Calculated properties

Q: What does r2SCAN+rVV10 give for Ru3S5F2 [Pc]?
A: The enthalpy of formation is -1.02 eV per atom.

Q: What does r2SCAN give for Ca4SiO2 [Cmmm]?
A: The computed band gap E$_{g}$ is 0.00 eV.

Task: estimate the r2SCANh result for Ba2In2O5 [I422].
Answer: computed band gap E$_{g}$ 1.05 eV
In the lab, Ba2In2O5 (Ima2) shows an optical gap of 2.94 eV (at an unstated temperature, by diffuse reflectance spectroscopy, on a polycrystal).

Task: estimate the r2SCAN result for hexagonal GaCo$_{3}$Ti$_{3}$Ge$_{2}$ [P$\bar{6}$2m, no. 189].
Answer: magnetization M 0.00 Bohr magnetons per atom

Task: estimate the r2SCAN+rVV10 result for SbAsTe2Se [R3m].
Answer: B$_{0}$ 33 GPa

Q: What does r2SCAN give for Ti2SiN4 [P21/m]?
A: The cell volume per atom is 10.5 A^3/atom.

Task: estimate the r2SCAN+rVV10 result for Ni2Au2Se5 [P21/c].
Answer: cell volume per atom 20.2 A^3/atom

Task: estimate the r2SCAN+rVV10 result for monoclinic Au$_{3}$YS$_{3}$ [C2/c, no. 15].
Answer: enthalpy of formation -0.90 eV per atom

Q: What does r2SCAN+rVV10 give for trigonal ZnHfP [P3m1, no. 156]?
A: The ρ$_{calc}$ is 8.76 g/cm³, the cohesive energy per atom is 4.82 eV per atom and the N(E$_{F}$) is 0.338 per eV per atom.

Q: What does r2SCAN give for trigonal Y$_{5}$N$_{4}$ [P$\bar{3}$m1, no. 164] (without spin polarization)?
A: The ρ$_{calc}$ is 5.57 g/cm³, the cohesive energy per atom is 6.15 eV per atom and the N(E$_{F}$) is 0.209 per eV per atom.

Q: What does an optimally tuned hybrid with spin-orbit coupling give for CuMgCdInSe4 [I-4]?
A: The computed band gap E$_{g}$ is 1.86 eV.

Task: estimate the r2SCAN+U result for Pb8Ti8O23 [Pm].
Answer: ρ$_{calc}$ 7.68 g/cm³ and energy relative to competing phases 69 meV atom⁻¹